First-principles data

AM05 gives FePd4Au (space group Pmmm) a DOS near EF (about ±0.4 eV) of 0.925 states/eV per atom, a spin polarization P close to the Fermi level of -28.02 % and a maximum local spin moment of 3.278 μ_B.
rev-vdW-DF2 predicts that Ti4CuAgAl6 (space group C2/m) has a DOS near EF (about ±0.4 eV) of 0.534 states/eV per atom.
DFT (r2SCAN) predicts that Zr2GaN (space group C2/m) has a DOS near EF (about ±0.4 eV) of 0.365 states/eV per atom.
DFT (PBEsol) predicts that La3LuAg4O4 (space group I4mm) has a DOS near EF (about ±0.4 eV) of 0.232 states/eV per atom and a maximum zone-centre vibrational frequency of the computational cell of 561.1 cm^-1.
DFT (PBEsol) predicts that C2Si3 (space group Cm) has a DOS near EF (about ±0.4 eV) of 0.206 states/eV per atom and a maximum zone-centre vibrational frequency of the computational cell of 1002 cm^-1.
DFT (r2SCAN) predicts that VWP2 (space group P-3m1) has a DOS near EF (about ±0.4 eV) of 0.417 states/eV per atom.
DFT (PBEsol) gives HfTa2O4 (space group I41/amd) (remark: doubtful) a DOS near EF (about ±0.4 eV) of 0.340 states/eV per atom.
DFT (PBEsol) predicts that Zr4PtAg (space group P4/mmm) has a DOS near EF (about ±0.4 eV) of 0.645 states/eV per atom.
DFT (r2SCAN) predicts that Ni3Rh (space group Pm-3m) has a DOS near EF (about ±0.4 eV) of 1.161 states/eV per atom, a spin polarization P close to the Fermi level of -65.47 % and a maximum local spin moment of 0.934 μ_B.
revTPSS predicts that SnTaGe2 (space group P3m1) has a DOS near EF (about ±0.4 eV) of 0.517 states/eV per atom.
rev-vdW-DF2 gives MnFeAl (space group Fmm2) a DOS near EF (about ±0.4 eV) of 1.157 states/eV per atom, a spin polarization P close to the Fermi level of 10.79 % and a maximum local spin moment of 0.269 μ_B.
DFT (r2SCAN) predicts that Ga5Al3N6As2 (space group P3m1) has a DOS near EF (about ±0.4 eV) of 0.089 states/eV per atom.
DFT-LDA gives Rh6CuNiAl4 (space group I4/mmm) a DOS near EF (about ±0.4 eV) of 0.759 states/eV per atom, a spin polarization P close to the Fermi level of -27.74 % and a maximum local spin moment of 0.818 μ_B.
DFT-LDA gives Zr2Si2TeSe (space group P4mm) a DOS near EF (about ±0.4 eV) of 0.215 states/eV per atom.
HISS predicts that HfMoGe (space group Pnma) ((010) plane strained biaxially by +1%) has a DOS near EF (about ±0.4 eV) of 0.307 states/eV per atom, an E_strained − E_unstrained of 3.043 meV atom⁻¹ and an average in-plane stress (tensile positive) of 2.953 GPa.
r²SCAN+rVV10+SOC predicts that Cu2ZrTe3 (space group C2/m) (at 4 GPa) has a DOS near EF (about ±0.4 eV) of 0.118 states/eV per atom.
v2-sregTM gives Rh2PdAuNi4Ge4 (space group I4mm) (+1.6% biaxial strain in (001), no Poisson relaxation) a DOS near EF (about ±0.4 eV) of 0.344 states/eV per atom.
r²SCAN+D3(BJ)-ATM+SOC gives Ta2GeSi3 (space group P4/nmm) a DOS near EF (about ±0.4 eV) of 0.256 states/eV per atom.
DFT (PBEsol) predicts that LaYRh2 (space group Pm) has a DOS near EF (about ±0.4 eV) of 0.487 states/eV per atom, a maximum zone-centre vibrational frequency of the computational cell of 164.4 cm^-1 and a ΔE_mix vs. Cmcm LaRh and Cmcm YRh of 7.195 meV atom⁻¹.
rVV10 predicts that CsKAgF5 (space group Pmmm) has a DOS near EF (about ±0.4 eV) of 0.431 states/eV per atom.
rVV10 gives D1a WNi4 a DOS near EF (about ±0.4 eV) of 1.008 states/eV per atom.
LDA+SOC predicts that Zr3Mo (space group Imma) has a DOS near EF (about ±0.4 eV) of 1.291 states/eV per atom.
SCAN+rVV10 predicts that Al4AsS3 (space group I4/mmm) has a DOS near EF (about ±0.4 eV) of 0.301 states/eV per atom.
PBEsol+SOC predicts that CrAu4 (space group C2/m) has a DOS near EF (about ±0.4 eV) of 0.493 states/eV per atom, a maximum local spin moment of 3.416 μ_B and a maximum on-site orbital magnetic moment (absolute value) of 0.027 μ_B. Measurements on CrAu4 (Au4X structure, I4/m) find an ordered moment of 3.2 μB (for Cr, literature magnetic measurement).
PBEsol+SOC predicts that Co4AlIn2Ge (space group Pmmm) has a DOS near EF (about ±0.4 eV) of 0.658 states/eV per atom, a maximum local spin moment of 0.585 μ_B and a maximum on-site orbital magnetic moment (absolute value) of 0.037 μ_B.
DFT (PBEsol) predicts that Zr2Pd3Ag (space group P4mm) has a DOS near EF (about ±0.4 eV) of 0.445 states/eV per atom and a maximum zone-centre vibrational frequency of the computational cell of 205.1 cm^-1.
WC+SOC gives PtAu (space group P4/mmm) (3 + 3 superlattice) a DOS near EF (about ±0.4 eV) of 0.828 states/eV per atom.
DFT-LDA gives Zr8Fe3Ni (space group P422) a DOS near EF (about ±0.4 eV) of 1.122 states/eV per atom.
optPBE-vdW predicts that As5P3 (space group P3m1) has a DOS near EF (about ±0.4 eV) of 0.102 states/eV per atom, a maximum zone-centre vibrational frequency of the computational cell of 387.8 cm^-1 and a mixing enthalpy (reference states: P and As, both in space group P-3m1) of 33.93 meV atom⁻¹.
hybrid DFT (HSE06) predicts that CsCl-type RuZr has a DOS near EF (about ±0.4 eV) of 0.204 states/eV per atom and a maximum zone-centre vibrational frequency of the computational cell of 232.3 cm^-1.
optB86b-vdW predicts that La2NiZnC (space group P4/mmm) has a DOS near EF (about ±0.4 eV) of 0.830 states/eV per atom.
DFT-LDA gives In5GaAs3Bi3 (space group P3m1) a DOS near EF (about ±0.4 eV) of 0.141 states/eV per atom.